CN₂Ta₂W (Amm2)
functional: r2SCAN
room-temperature resistivity: 14.6 uOhm cm

Li<sub>2</sub>MgPt (F-43m)
functional: r2SCAN
room-temperature resistivity: 11.5 uOhm cm

LaRu<sub>2</sub>P<sub>2</sub> (I4/mmm)
functional: r2SCAN
room-temperature resistivity: 44.0 uOhm cm
lab value: resistivity = 110 μΩ cm (in the basal plane, 300 K, as recorded in the Material Properties Open Database)

SrCd<sub>2</sub>Ge<sub>2</sub> (I4/mmm)
functional: PBEsol
room-temperature resistivity: 47.5 uOhm cm